First-principles data

Crystal  Symmetry  System  Method  Remark  Result  expt.
Hf31CaC16N16  Cm, no. 8  -  DFT-r2SCAN  -  density 12.82 g/cm³; energy above competing phases 17 meV/atom; cohesive energy 7.76 eV/atom; states at Fermi level 0.18 per eV per atom  -
BaLiTeF  P4/nmm, no. 129  -  DFT-r2SCAN  -  bulk modulus 38 GPa  -
HfMgS2  P63/mmc, no. 194  -  DFT-r2SCAN  -  shear modulus 73 GPa; Young's modulus 180 GPa  -
HfGe2N4  P-3m1, no. 164  (0001) facet, slab: large  the study of adsorption in HSE06+D4 (starting from r²SCAN's structures)  at this coverage  adsorption energy of H by HSE06+D4 0.55 eV  -
GaCo3Ge2  P6/mmm, no. 191  (20-21) facet, slab: large  DFT-r2SCAN  -  adsorption energy of COOH by r2SCAN -1.61 eV; adsorption energy of HCOO by r2SCAN -2.10 eV; adsorption energy of COOH less that of HCOO by r2SCAN 0.49 eV  -
Mg8Cd8Zn15SnTe32  P-4  -  HSEsol  -  computed band gap 1.21 eV  -
PdInTe4  P-1  -  r²SCAN+rVV10  -  volume 27.4 Å³/atom  -
AgBiOTe  P4/nmm  elements: metals  DFT-HSE06  -  energy of the cheapest swap of two unlike atoms 2.14 eV  -
VMoO6H  P-1, no. 2  -  r²SCAN+D4  -  density 3.95 g/cm³; energy above competing phases 34 meV/atom  -
WO3  Pnma, no. 62  -  DFT-HSE06  -  computed band gap 3.01 eV  WO3 (P21/c): band gap 2.6 eV (bulk)
Cd5ZnOHS5Cl  P21/m, no. 11  -  HSE06+D3  -  computed band gap 2.42 eV  -
Hf2YCaN4  R-3m, no. 166  -  DFT-r2SCAN  -  volume 12.9 Å³/atom  -
LiMgPdSn-type CoFeMnSi  -  -  DFT-r2SCAN  -  largest atomic moment 2.82 μB; magnetisation 1.08 T; size of the spin polarisation at Fermi level 99 %; lead of parallel spins over the best other order 60 meV per magnetic atom  ordered moment 2.22 μB (polycrystal, for Mn, 295 K, XMCD sum rules), saturation moment per atom 1.012 μB (5 K, SQUID magnetometry)
Ga2ZnP4H4  I-4, no. 82  -  HSEsol  -  computed band gap 2.79 eV  -
Ba3SiTe5  P4/ncc, no. 130  -  DFT-r2SCAN  -  formation energy -1.42 eV/atom  -
BaNd2Sc2O7  P42/mnm  -  DFT-r2SCAN  -  shear modulus 76 GPa; Young's modulus 194 GPa  -